First-principles data

Formula  Symmetry  System  Theory  Remark  Result  observed
HgAs2O6  P-31m  ε_biax = +2.25% in the (0001) plane  PBE+D4  -  theoretical electronic band gap 0.24 eV  -
NiCuIn4  I422  -  DFT (PBE)  -  ΔHf -0.06 eV atom⁻¹  -
Ni2TiNaF10  Fdd2  -  PBE+U  -  a-axis lattice constant 13.33 Å; b 15.70 Å; lattice parameter c 7.326 Å  -
InB2N3  Cm  -  PBE+D3(BJ)  -  D_calc 4.619 g/cm3; mean NN distance 1.637 Å; a-axis lattice constant 12.84 Å; b 2.631 Å; lattice parameter c 8.460 Å; angle β between the conventional lattice vectors a and c 116.1 °  -
Al2AsSb  R3m  -  SevenNet-0 (machine-learned potential)  -  G_VRH 21.78 GPa; Young's modulus (Voigt–Reuss–Hill average) 57.72 GPa; elastic stiffness c11 82.98 GPa; elastic stiffness c12 39.47 GPa; elastic stiffness c13 37.95 GPa; elastic stiffness c33 99.45 GPa  -
Ga8Te2Se3S3  P3m1  -  PET-OMat-S+D3(BJ) (machine-learned potential)  -  elastic stiffness c44 10.17 GPa  -
BiGaSeTe2  R3m  -  PET-OMat-S+D3(BJ) (machine-learned potential)  -  ΔHf -0.24 eV atom⁻¹  -
Zr2N2O  I4/mmm  pressure: 1.5 GPa  DFT-LDA  -  lowest zone-center optical phonon frequency (negative if imaginary) 144.2 cm-1  -
hexagonal WN  P-6m2  ε_biax = -0.75% in the (0001) plane  DFT (PBEsol)  -  volume 10.0 Å3/atom  unstrained WN (P-6m2): volume = 10.23 Å³/atom (diffraction)
Mg2GeO4  P-3m1  +1% biaxial strain in the (0001) plane, other dimensions held  DFT (PBE)  -  theoretical electronic band gap 3.27 eV  Mg2GeO4 (spinel, Fd-3m): optical gap = 5.1 eV (film, spectroscopic ellipsometry)
AgMo  Cmmm  -  DFT (PBEsol)  doubtful: it includes the strain energy of another functional's geometry  ΔHf 0.50 eV atom⁻¹  -
Be2PbGe2  P4/nmm  -  DFT-LDA  doubtful  DOS within ~0.2 eV of EF 0.219 states/eV per atom  -
TiV2HfSi8  Cm  (001) in-plane biaxial strain of +1%, no out-of-plane cell relaxation  DFT-LDA  -  DOS within ~0.4 eV of EF 0.490 states/eV per atom  -
24R-SiC  -  uniaxial [1-100] strain of -1.2%  Tersoff (force field)  -  ΔE vs. the undeformed cell 2.101 meV atom⁻¹; uniaxial stress (tension positive) -5.422 GPa  -
GaZr3Hf2  P-6m2  -  PET-OMat-S (machine-learned potential)  -  G_VRH 45.66 GPa; Young's modulus (Voigt–Reuss–Hill average) 118.0 GPa; elastic stiffness c11 153.6 GPa; elastic stiffness c12 66.21 GPa; elastic stiffness c13 57.38 GPa; elastic stiffness c33 185.2 GPa  -
CdSe  -  sheet  HSE06@PBE  -  CBM depth below vacuum 4.47 eV  -
FeMn2Sb  F-43m  -  MACE-MPA-0 (machine-learned potential)  -  ΔHf 0.08 eV atom⁻¹  -
HfVMo2N4  Pmm2  -  DFT (r2SCAN)  -  D_calc 9.921 g/cm3; mean NN distance 2.123 Å; a-axis lattice constant 2.918 Å; b 5.475 Å; lattice parameter c 5.002 Å; average nearest-neighbor distance at the 6-coordinate V site 2.101 Å  -
fcc Ir  Fm-3m  -  PW91  -  elastic stiffness c44 250.2 GPa; ν_VRH 0.249; aggregate compressional wave velocity VP 5.306 km s⁻¹; isotropic aggregate VS 3.067 km s⁻¹; Debye temperature ΘD from the average sound velocity 414.8 K  C44 = 256 GPa (single crystal, 300 K), Poisson's ratio = 0.26, longitudinal speed of sound = 5380 m/s (fcc, 293 K), transverse speed of sound = 3042 m/s, or 3.042 km/s (polycrystal, 293 K), Debye temperature = 420 K (cubic)
MoW3S7Se  P3m1  ε_biax = -1% in the (0001) plane  PBE+D3(BJ)  -  lattice strain perpendicular to the (0001) planes 0.330 %  -
PdNi2Co  P2/m  -  SevenNet-l3i5 (machine-learned potential)  -  ΔHf 0.09 eV atom⁻¹  -
L12 MgAg3  Pm-3m  +1% biaxial strain in the (001) plane  DFT (PBEsol)  -  lowest zone-center optical phonon frequency (negative if imaginary) 103.2 cm-1  -
Ge3Si  R3m  sheared by +2.4% between the [0001] and [11-20] axes  PET-OMat-S (machine-learned potential)  -  ΔE vs. the undeformed cell 1.686 meV atom⁻¹; shear stress 0.999 GPa  -
CdPtSeTe  P4/mmm  -  DFT (PBEsol)  -  ΔHf -0.19 eV atom⁻¹  -
ZnSiN2  P2_1/c  pressure: 5 GPa  DFT-LDA  -  theoretical minimum direct band gap 3.954 eV  -
Mo3WS8  Pmm2  -  PBE+D3(BJ)  -  B0 62 GPa  -
InScAl2O6  P21/c  -0.5% biaxial strain in the (001) plane  DFT (PBE)  -  volume 11.2 Å3/atom  -
GeSi2N4  P2_1/m  (001) in-plane biaxial strain of -3.6%, no out-of-plane cell relaxation  GFN1-xTB (tight binding)  -  ΔE vs. the undeformed cell 40.97 meV atom⁻¹; avg. in-plane stress (+ = tension) -16.59 GPa  -
SnTaS2Te2  -  sheet  DFT (PBE)  -  work function φ 5.15 eV  -
AlRhRu  I4mm  -  LAK  -  DOS within ~0.2 eV of EF 1.271 states/eV per atom; avg. Fermi velocity vF 2.701 10⁵ m/s  -
NaSbN2  R-3m  -  DFT (PBE)  -  theoretical minimum direct band gap 1.212 eV  -
SnSiO4  F-43m  -  PBE0  -  theoretical electronic band gap 5.63 eV  -